Crystal; Space group; experiment; Functional; Remark; Result
rock-salt YbSe; Fm-3m, #225; volume = 22.67 Å³/atom (diffraction); PBEsol; -; volume 23.5 Å³ per atom
orthorhombic PdGe; -; -; HSE06; -; formation energy -0.54 eV per atom
Br1 O1 Ti1; Pmmn, #59; -; revTPSS; it relaxed far from the starting structure; magnetic moment 0.00 μB per atom
Fe1 Rh2 Sn1; I4/mmm, #139; saturation moment per atom = 0.76 μB (tetragonally distorted Heusler, from low-field study); PBE0; -; magnetic moment 1.06 μB per atom